DFT results

Sc3GeTe2 (space group No. 70)
functional: SevenNet-l3i5 (machine-learned potential)
volume: 24.7 Å³ per atom

Ti2In2AgAl3 (space group Pmmm)
functional: MACE-MPA-0 (machine-learned potential)
volume: 17.5 Å³ per atom

RuPd3Si2Ge2 (space group No. 6)
functional: PET-MAD-S 1.6 (machine-learned potential)
volume: 15.1 Å³ per atom

TiNiCu2 (space group P4/nmm)
functional: PET-OMat-S (machine-learned potential)
volume: 12.7 Å³ per atom

ilmenite-type ZnSiO3
functional: PET-MAD-S 1.6 (machine-learned potential)
volume: 8.9 Å³ per atom
measured: ZnSiO3 (C2/c): volume = 11.05 Å³/atom (diffraction)

HfNb3CN2 (space group No. 44)
functional: r2SCAN+rVV10
volume: 12.4 Å³ per atom

CaLa2Zn (space group No. 71)
functional: r2SCAN+SOC
volume: 31.5 Å³ per atom

Mn2Pt6Ni (space group No. 69)
functional: DFT-r2SCAN
remark: not the ground state
volume: 14.5 Å³ per atom

SbSeCl (space group No. 166)
functional: rVV10
volume: 28.8 Å³ per atom

MgFeF4 (space group No. 15)
functional: DFT-HSE06
volume: 11.4 Å³ per atom

FePt4 (space group No. 166)
functional: MACE-MPA-0 (machine-learned potential)
volume: 15.1 Å³ per atom

Y2Fe2In (space group No. 10)
functional: HSEsol
volume: 20.0 Å³ per atom

La4Zn4Si3Ge (space group No. 44)
functional: PET-OMAD-S (machine-learned potential)
volume: 21.8 Å³ per atom

Ti2NbCo4Ag (space group P2/m)
functional: DFT-PBEsol
volume: 13.0 Å³ per atom

MoP2 (space group No. 4)
functional: PET-OMat-S (machine-learned potential)
volume: 14.8 Å³ per atom

V2GaC (space group No. 160)
functional: DFT-PBEsol
volume: 11.7 Å³ per atom

Cd2Hg4Se5S (space group No. 1)
functional: MACE-MPA-0+D3(BJ) (machine-learned potential)
volume: 28.8 Å³ per atom

MnFe2ZnN (space group No. 123)
functional: r2SCAN+rVV10
volume: 11.3 Å³ per atom

9R-BaGeO3 (space group R-3m)
functional: DFT-HSE06
volume: 13.0 Å³ per atom

SrAgO2 (space group No. 123)
functional: DFT-HSE06
volume: 14.9 Å³ per atom

MgYPd2 (space group No. 123)
functional: r2SCAN+D3(BJ)
volume: 18.3 Å³ per atom

Np2TaRh9 (space group No. 164)
functional: DFT-HSE06
remark: doubtful
volume: 15.6 Å³ per atom

Sc2In2Al2GaN7 (space group No. 8)
functional: DFT-PBEsol
volume: 10.6 Å³ per atom

LaPtAuAl5 (space group Imm2)
functional: vdW-DF-cx
volume: 19.0 Å³ per atom